DFT results

When Pt4Ga3Al (R3) is calculated with DFT (r2SCAN), the magnetic moment is 0.00 μB/atom.
When LiSO$_3$F (lithium fluorosulfate) (C2/m) is calculated with r2SCAN+rVV10, the volume is 12.2 Å³/atom. Experiment gives LiSO3F (C2/m) a volume of 13.50 Å³/atom (diffraction).
We ran rev-vdW-DF2 on TaMoS$_4$ (Pmma) and found that its formation energy is -1.03 eV/atom.
When Nb$_2$MoB (Cmcm) is calculated with DFT (r2SCAN), the density is 8.58 g/cm³, the energy above competing phases is 49 meV/atom and the states at Fermi level is 0.46 per eV per atom.
When hexagonal delafossite YCuO$_2$ is calculated with hybrid DFT (HSE06), the calculated least direct gap is 4.07 eV, the density is 5.00 g/cm³ and the energy above competing phases is -16 meV/atom.
We ran r2SCAN+rVV10 on CaBeSi (P$\bar{6}$m2) and found that its formation energy is -0.38 eV/atom.
We ran DFT (r2SCAN) on Mg$_2$CdAsN (P4/mmm) and found that its volume is 16.2 Å³/atom.
We ran the Bethe-Salpeter equation (on r2SCAN's bands) on SnClF (stannous chlorofluoride) (Pnma) and found that its binding energy of the lowest singlet exciton by the Bethe-Salpeter equation is 0.459 eV, its height of the first bright exciton above the lowest singlet is 0.000 meV, its separation of the lowest singlet from the first that isn't dark is 0.000 meV, its total oscillator strength of the first bright exciton is 0.55 per nm³, its best-polarised oscillator strength of the first bright exciton is 1.7 per nm³ and its height of the lowest singlet exciton above the lowest triplet is 608.7 meV.
We ran DD-r2SCANH with spin-orbit coupling on Sr$_3$Sc$_2$O$_5$I$_2$ (Cmcm) and found that its calculated band gap is 6.07 eV.
We ran r2SCAN+rVV10 on Li$_2$PtF (P6$_3$/mmc) and found that its spin polarisation of the current, negative for the minority spin is 0.0 %, its root-mean-square Fermi velocity is 9.86 10⁵ m/s, its resistivity times mean free path is 15.4 10⁻¹⁶ Ω m², its resistivity times mean free path, along the best axis is 10.4 10⁻¹⁶ Ω m² and its highest plasma frequency of any direction is 6.95 eV.
When ThAg$_2$As$_2$ (P6$_3$/mmc) is calculated with hybrid DFT (HSE06), the formation energy is -0.62 eV/atom.
We ran DFT (r2SCAN) on NaTl4 (I4/mmm) and found that its magnetic moment is 0.00 μB/atom.